{"compound": "Ni3Zn2Al", "space_group": "P-3m1, trigonal", "method": "r2SCAN", "volume [Å³ per atom]": 11.6}
{"compound": "CsPo2O6", "space_group": "Fd-3m, cubic", "method": "r2SCAN", "volume [Å³ per atom]": 18.1}
{"compound": "Cs2Rb2ZnP2", "space_group": "R-3m", "method": "r2SCAN+rVV10", "volume [Å³ per atom]": 39.8}
{"compound": "Pb2V5O12", "space_group": "P2/c", "method": "r2SCAN+U", "volume [Å³ per atom]": 13.3, "lab value": "volume = 13.11 Å³/atom (diffraction)"}
{"compound": "Na3Sr3AlAs4", "space_group": "P63mc, hexagonal", "method": "r2SCAN+rVV10", "volume [Å³ per atom]": 27.1}
{"compound": "Fr2PaCl6", "space_group": "P-3m1", "method": "r2SCAN+rVV10", "volume [Å³ per atom]": 33.2}
{"compound": "Ta6Nb3Ru", "space_group": "P21/m, monoclinic", "method": "r2SCAN", "volume [Å³ per atom]": 17.5}
{"compound": "RbNiPu2Se4", "space_group": "Cmcm", "method": "r2SCAN+rVV10", "volume [Å³ per atom]": 26.7}
{"compound": "Ba3Ga2Se6", "space_group": "C2/c, monoclinic", "method": "r2SCAN+rVV10", "volume [Å³ per atom]": 30.0}
{"compound": "HfMoAl6", "space_group": "P4/mmm, tetragonal", "method": "r2SCAN", "volume [Å³ per atom]": 15.8}
{"compound": "Sc6PtAs2S3", "space_group": "C2/m, monoclinic", "method": "r2SCAN", "volume [Å³ per atom]": 19.1}
{"compound": "K2AgAuH6", "space_group": "I4/mmm", "method": "r2SCAN", "volume [Å³ per atom]": 14.3}
{"compound": "CsRbSe5", "space_group": "Cm, monoclinic", "method": "r2SCAN+rVV10", "volume [Å³ per atom]": 32.0}
{"compound": "Sr2Cu2Ga3", "space_group": "C2/m, monoclinic", "method": "r2SCAN", "volume [Å³ per atom]": 23.2}
{"compound": "TiAgAl6", "space_group": "P-6m2, hexagonal", "method": "r2SCAN", "volume [Å³ per atom]": 16.3}
{"compound": "MgNi2Pt9", "space_group": "P4/mmm, tetragonal", "method": "r2SCAN", "volume [Å³ per atom]": 14.6}
{"compound": "MgAg12In3", "space_group": "P4/mmm, tetragonal", "method": "r2SCAN", "volume [Å³ per atom]": 18.1}
{"compound": "RbBeH3", "space_group": "P21/c, monoclinic", "method": "r2SCAN", "volume [Å³ per atom]": 15.2}
{"compound": "Li5CrBr8", "space_group": "Cmmm, orthorhombic", "method": "r2SCAN+U", "volume [Å³ per atom]": 23.1}
{"compound": "Ag2CdSnBr6", "space_group": "R3, rhombohedral", "method": "r2SCAN+rVV10", "volume [Å³ per atom]": 28.8}
{"compound": "NiWO4", "space_group": "C2/m, monoclinic", "method": "r2SCAN+U", "volume [Å³ per atom]": 12.4, "lab value": "NiWO4 (P2/c): volume = 10.65 Å³/atom (diffraction)"}
{"compound": "Sc3NiCu2Zn3", "space_group": "P-62m", "method": "r2SCAN", "volume [Å³ per atom]": 15.9}
{"compound": "Sr3TiMoO7", "space_group": "Imm2, orthorhombic", "method": "r2SCAN+U", "volume [Å³ per atom]": 13.3}
{"compound": "Ti5Rh4Au", "space_group": "Pmmm", "method": "r2SCAN", "volume [Å³ per atom]": 15.2}
{"compound": "C5H4ClIN4O", "space_group": "P21/c, monoclinic", "method": "r2SCAN+rVV10", "volume [Å³ per atom]": 12.3, "lab value": "volume = 12.78 Å³/atom (125 K, diffraction)"}
{"compound": "RbLiMnI4", "space_group": "I-4, tetragonal", "method": "r2SCAN+U+rVV10", "volume [Å³ per atom]": 41.0}
{"compound": "CaNiBN", "space_group": "P4/nmm", "method": "r2SCAN", "volume [Å³ per atom]": 11.7}
{"compound": "TiAuGa", "space_group": "P63/mmc", "method": "r2SCAN", "volume [Å³ per atom]": 16.4}
{"compound": "Au3AlBi", "space_group": "P-1", "method": "r2SCAN", "volume [Å³ per atom]": 21.1}
{"compound": "TiNbCr4", "space_group": "F-43m, cubic", "method": "r2SCAN", "volume [Å³ per atom]": 13.5}
{"compound": "LaNbO4", "space_group": "I41/amd, tetragonal", "method": "r2SCAN", "volume [Å³ per atom]": 16.5, "lab value": "LaNbO4 (C2/c): volume = 13.95 Å³/atom (diffraction)"}
{"compound": "Y2NiZnC", "space_group": "P4/mmm, tetragonal", "method": "r2SCAN", "volume [Å³ per atom]": 18.1}